Calculated properties

orthorhombic Ta$_{2}$O$_{5}$ (space group Pmmn) by PBEsol -> calculated min. direct gap 2.779 eV [measured: Ta2O5 (Amm2): band gap 4.0 eV (powder, diffuse reflectance)]
GaAlSb2 (space group P3m1) by PBE -> unit-cell parameter a 4.389 Å, c 7.222 Å
CuPt-ordered InGaP2 (space group R3m) by PBE0@PBE -> calculated min. direct gap 1.849 eV [measured: band gap 1.8 eV (spontaneously ordered sample, approximate value)]
beta-Ge3N4 (space group P63/m) by PBE -> calculated min. direct gap 2.170 eV
orthorhombic GaB$_{5}$As$_{6}$ (space group Pmm2), neutral Ga$_{\mathrm{As}}$ (site 3 of 4), 24-atom cell, chemical potentials of the pure elements by r2SCAN+D3(BJ) (remark: doubtful: it includes the strain energy of another functional's geometry) -> E$_{form}$ 2.22 eV
monoclinic Mn$_{3}$NiTe$_{4}$ (space group P2/m), Sb$_{\mathrm{Te}}$ (next to 5 Mn and 1 Ni), x_Sb = 25% by PBEsol -> average DOS within approximately ±0.4 eV of the Fermi level 0.685 states/eV per atom, spin polarization near E$_{F}$ -12.18 %, net magnetic moment of the simulation cell (spin only) 10.44 μB, maximum atom-resolved spin moment 3.886 μB
trigonal ordered In$_{0.5}$Ga$_{0.5}$Se (space group P$\bar{3}$m1), ultrathin sheet, 4-layer by r2SCAN+D3(BJ) -> electron affinity 4.27 eV
monoclinic LiAg$_{3}$Cl$_{4}$ (100) (space group C2/m), d$_{slab}$ = 6.4 Å by PBE -> mean nearest-neighbor separation 2.528 Å, distance between the top and bottom atomic planes of the slab 3.975 Å, minimum atomic pair distance r$_{min}$ 2.481 Å
orthorhombic ZrAlB$_{4}$ (space group Pmmm), Cd$_{\mathrm{Al}}$, biaxial ε$_{∥}$ = +1% in (001) ∥ {10-10}_hex of the parent lattice, 25% Cd-doped by LDA -> average DOS within approximately ±0.4 eV of the Fermi level 0.166 states/eV per atom
Fe2P-type Pt$_{2}$Ge by PET-OMAD-S (machine-learned potential) -> volume 15.2 Å^3/atom
trigonal MgZn$_{5}$O$_{6}$ (space group P31m) by optB88-vdW -> E$_{f}$ -2.04 eV/atom
orthorhombic TiNbMo$_{2}$ (010) (space group Imm2), d$_{slab}$ = 6.6 Å by r2SCAN+rVV10 -> average DOS within approximately ±0.2 eV of the Fermi level 1.230 states/eV per atom
orthorhombic In$_{2}$AlP$_{3}$ (010) (space group Imm2), d$_{slab}$ = 18.2 Å by PET-OMAD-S (machine-learned potential) -> E$_{surf}$ 0.73 J/m²
rhombohedral CrSiTe$_{3}$ (space group R$\bar{3}$), ultrathin sheet, 2-layer by LDA -> ionization energy 5.24 eV
B20 MnSi (space group P213), (001) surface, 6.7 Å film by AM05 -> E$_{vac}$ − E$_{F}$ 4.15 eV
tetragonal TiAu$_{4}$ (110) (space group I4/m), d$_{slab}$ = 4.5 Å by r2SCAN (remark: doubtful: it includes the strain energy of another functional's geometry) -> E$_{surf}$ 1.10 J/m²
Hf5NbC6 (space group P-3m1), neutral Hf vacancy (site 3 of 3), 48-atom cell by LDA -> average DOS within approximately ±0.4 eV of the Fermi level 0.227 states/eV per atom
Sc2InN3 (space group P-3m1), Ge substituting for In, under +3% of biaxial strain in the (0001) plane ({111} on the underlying cubic axes), 1 in 4 by LDA -> unit-cell parameter a 3.287 Å, c 7.523 Å, average of the 6 shortest interatomic distances from the doping site 2.213 Å, relative variation of the volume per atom -0.585 %
cadmoselite (CdSe), (10$\bar{1}$0)-oriented surface, d$_{slab}$ = 14.9 Å by PET-OMAD-S (machine-learned potential) -> E$_{surf}$ 0.30 J/m²
ScVAl2 (space group Pmmm), (110) surface, 9.1 Å film by PBE (remark: doubtful: it includes the strain energy of another functional's geometry) -> E$_{surf}$ 1.40 J/m²
rhombohedral InGaS$_{3}$ (space group R32) by PET-MAD-S 1.6 (machine-learned potential) -> elastic stiffness constant C$_{44}$ 18.54 GPa, isotropic Poisson ratio (VRH) 0.364, longitudinal wave velocity of the polycrystalline aggregate 5.160 km/s, polycrystalline transverse sound velocity 2.388 km/s, elastic Debye temperature θ$_{D}$ 294.2 K
Bi3SbSe3Te3 (space group Pm), sheet, 2 layers by r2SCAN+D3(BJ) -> calculated energy gap 0.73 eV
Si-I (001), d$_{slab}$ = 10.9 Å, hydrogen termination by PBEsol -> electron affinity 3.91 eV
α-CsHF$_{2}$, neutral Cu$_{\mathrm{i}}$, 32-atom cell, chemical potentials of the pure elements by MACE-MPA-0 (machine-learned potential) -> E$_{form}$ 2.64 eV